When ordered CdS0.5Te0.125Se0.375 in P3m1 is calculated with PBE, the mean electron mass is 0.08 m_e.
When a (0001)-oriented surface of ordered Sn0.5Ge0.5 in P-6m2 (hydrogen-terminated film, 7.2 Å thick) is calculated with PBE, the density of states within about 0.2 eV of the Fermi level is 0.025 states/eV per atom and the surface energy relative to the bulk and H2 molecules is 0.395 J/m².
We ran LDA on a neutral molybdenum vacancy defect (next to 6 Se) in ordered W0.5Mo0.5Se1.5Te0.5 in P3m1 (relative to the pure elements, supercell of 36 atoms) (remark: doubtful: it includes the strain energy of another functional's geometry) and found that its defect formation energy is 5.25 eV.
We ran PBE on a (100)-oriented surface of Ge2 Ir1 Ni1 in Pmn21 (7.3 Å slab) and found that its mean distance to the nearest neighbour is 2.400 Å, its distance between the film's outermost nuclei is 5.608 Å and its shortest distance between two atoms is 2.359 Å.
When Ru substituting for Mo in LiMoN2 in Cm (under +2% of biaxial strain in the (10-10) plane (on the ordered crystal's own axes), 11.1% Ru) is calculated with AM05 (remark: doubtful), the density of states within about 0.4 eV of the Fermi level is 0.390 states/eV per atom.
We ran PBEsol on a neutral phosphorus vacancy defect (site 2 of 4) in ordered Al0.75Ga0.25P in Cm (relative to the pure elements, supercell of 32 atoms) and found that its defect formation energy is 3.66 eV.
We ran PET-OMAD-S (machine-learned potential) on Mo1 N2 Ta1 in P-3m1 and found that its volume is 10.2 Å³/atom.
We ran LDA on a (001)-oriented surface of ordered Si0.5Ge0.5 in Pmma (hydrogen-terminated film, 5.5 Å thick) and found that its distance between the film's outermost nuclei other than H is 4.005 Å and its shortest distance between two atoms other than H is 2.351 Å.
When ordered Sn0.5Ge0.5TiO4 in Pmmm is calculated with AM05, the volume is 10.8 Å³/atom.
We ran SevenNet-0 (machine-learned potential) on face-centered cubic elemental cadmium and found that its volume is 22.7 Å³/atom. Experimentally, Cd (P63/mmc) has a volume of 21.59 Å³/atom (diffraction).
When a neutral sodium antisite on the niobium site in K1 Na1 Nb1 O6 Sb1 in F-43m (relative to the pure elements, supercell of 40 atoms) is calculated with r2SCAN, the defect formation energy is 13.50 eV.
When a neutral tellurium antisite on the silver site in silver aluminum ditelluride in R-3m (relative to the pure elements, supercell of 28 atoms) is calculated with PET-OMat-S (machine-learned potential), the defect formation energy is 0.73 eV.
When the (11-20) surface of MoP in P-6m2 (4.8 Å film) is calculated with r²SCAN+rVV10, the work function is 4.87 eV.
We ran PBE+D3(BJ) on a cadmium atom occupying a gallium lattice site (next to 1 Ga and 3 S) in ordered In0.25Ga0.75Se0.5S0.5 in P3m1 (sublattice concentration 1/12) (remark: doubtful: the moment doesn't fit the electron count, so bands are partly filled on this k-mesh) and found that its net spin moment of the cell is 0.562 μB and its largest spin moment on one atom is 0.054 μB.
When a nanosheet of As1 In1 S4 in P2/m (1L) is calculated with PBE+D3(BJ), the work function is 6.09 eV.
We ran HSE06 on a (11-20)-oriented surface of B2 N1 P1 in R3m (7.3 Å slab) and found that its electron affinity is 4.44 eV.
We ran PBEsol on a neutral germanium vacancy defect (site 2 of 2) in C1 Ge3 Si4 in P-42m (-3% biaxial strain in the (001) plane, 32-atom supercell) and found that its density of states within about 0.4 eV of the Fermi level is 0.259 states/eV per atom.
We ran LDA on a (100)-oriented surface of Mo2 Re1 in Fmmm (7.8 Å slab) and found that its work function is 4.37 eV.
We ran LDA on a titanium atom occupying a tantalum lattice site in ordered LiTa0.5Nb0.5O3 in R3 (sublattice concentration 1/4) and found that its largest spin moment on one atom is 0.126 μB.
When a nanosheet of O1-nickel(IV) oxide (1L) is calculated with HSE03, the ionization energy is 9.63 eV.
When a (100)-oriented surface of Hf1 Ni2 Si2 in I4/mmm (7.4 Å slab) is calculated with PBEsol, the work function is 4.74 eV.
When ordered Hf0.5Zr0.5Si0.5Ge0.5O4 in I-4 is calculated with PBE (remark: doubtful: it includes the strain energy of another functional's geometry), the energy of mixing from HfZrGe2O8 and HfZrSi2O8 in the I-4 structure is 6.516 meV/atom.
We ran PBEsol on B4 Mn4 Ti1 V3 in Amm2 and found that its mean distance from Ti to its 15 nearest neighbours is 2.560 Å.
When a neutral tantalum antisite on the hafnium site in C3 Hf1 Nb1 Ta1 in P3m1 (periodic cell with 24 atoms) is calculated with r2SCAN, the density of states within about 0.4 eV of the Fermi level is 0.296 states/eV per atom.